{"formula": "Sn2CN4", "sg": "Aea2", "case": "-1.2% uniaxial strain along [001]", "xc": "PBEsol", "frequency of the lowest Γ-point optical mode (negative values denote imaginary frequencies) [cm⁻¹]": 38.32, "⟨ε∞⟩": 4.478, "long-wavelength refractive index n∞ averaged over polarisation directions": 2.116}
{"formula": "As4Se3SBr4", "sg": "Cm", "xc": "TASK", "CBM effective mass [m₀]": 0.56}
{"formula": "Ti4In3", "sg": "P6/mmm", "xc": "rMS-RPBEl", "V/N [Å3/atom]": 19}
{"formula": "VWCN", "sg": "Pm", "xc": "MACE-MPA-0 (machine-learned potential)", "ΔHf [eV/atom]": -0.4}
{"formula": "MgBeAsH", "sg": "P3m1", "xc": "PBEsol", "frequency of the lowest Γ-point optical mode (negative values denote imaginary frequencies) [cm⁻¹]": 135.1}
{"formula": "ordered Cu2Al0.5Ga0.5S3", "sg": "Cm", "case": "-1.2% (001) biaxial strain", "xc": "r2SCAN+D4", "calculated band gap Eg [eV]": 0.0}
{"formula": "Cs2KIrBr6", "sg": "Fm-3m", "xc": "MS-PBEl", "V/N [Å3/atom]": 38}
{"formula": "HfNiCuAl", "sg": "F-43m", "xc": "mBEEF", "V/N [Å3/atom]": 14}
{"formula": "CaYPd6Au4", "sg": "Immm", "xc": "MACE-MPA-0 (machine-learned potential)", "remark": "doubtful: the cell and its end members may not have kept one structure", "ΔH_mix relative to CaPd3Au2 (P6/mmm) and YPd3Au2 (P6/mmm) [meV/atom]": -0.476}
{"formula": "Ti4NiAg", "sg": "Cmmm", "xc": "HSE06", "Debye temperature ΘD from the average sound velocity [K]": 412.4}
{"formula": "YTiP2", "sg": "R-3m", "xc": "PET-MAD-S 1.6 (machine-learned potential)", "ΔHf [eV/atom]": -1.5}
{"formula": "KFeO3", "sg": "R3", "xc": "r²SCAN", "V/N [Å3/atom]": 13}
{"formula": "CdMg2SSe2", "sg": "Imm2", "xc": "WC", "V/N [Å3/atom]": 26}
{"formula": "Sr2SbSnBi", "sg": "P21/m", "xc": "r²SCAN", "ΔHf [eV/atom]": -0.8}
{"formula": "InBiS2", "sg": "R3m", "xc": "PBEsol", "V/N [Å3/atom]": 26}
{"formula": "ordered Ge0.7Sn0.3", "sg": "Imm2", "xc": "PBEsol", "DOS within ~0.2 eV of EF [states/eV per atom]": 0.075, "polycrystalline shear modulus in the Voigt-Reuss-Hill approximation [GPa]": 33.60, "E_Hill [GPa]": 84.22, "ν (Hill average)": 0.253, "empirically estimated Vickers hardness [GPa]": 5.074, "longitudinal wave speed cL in a polycrystal [km s⁻¹]": 4.315}
{"formula": "Al2BiSbTe4", "sg": "P2/m", "case": "external pressure of 1 GPa", "xc": "HSE06", "V/N [Å3/atom]": 27}
{"formula": "Rb2NaInI4", "sg": "P2/m", "xc": "PET-OMat-S (machine-learned potential)", "remark": "without LO-TO splitting", "highest optical phonon frequency at Γ [cm⁻¹]": 103}
{"formula": "CaGe4O9", "sg": "C2", "case": "+1% (010) biaxial strain", "xc": "r2SCAN+D3(BJ)-ATM", "⟨ε∞⟩": 3.282, "long-wavelength refractive index n∞ averaged over polarisation directions": 1.812}
{"formula": "pyrochlore Lu2Hf2O7", "sg": "Fd-3m", "xc": "r2SCAN+D3(BJ)-ATM", "remark": "doubtful", "mh* (harmonic average over directions) [m₀]": 0.783}
{"formula": "ZrNb2N3", "sg": "P-6m2", "xc": "WC", "calculated band gap Eg [eV]": 0.0}
{"formula": "InS", "sg": "Pnnm", "case": "-0.5% (100) biaxial strain", "xc": "PBEsol", "remark": "without LO-TO splitting", "highest optical phonon frequency at Γ [cm⁻¹]": 320, "observed": "unstrained InS (Pnnm): highest zone-centre phonon = 317.6 cm⁻¹ (single crystal, 300 K, Raman scattering)"}
{"formula": "AgZnInS3", "sg": "Cm", "xc": "optB88-vdW+U", "calculated band gap Eg [eV]": 0.5}
{"formula": "CsAgS", "sg": "P4/nmm", "xc": "revTPSS", "remark": "doubtful", "mh* (harmonic average over directions) [m₀]": 0.839}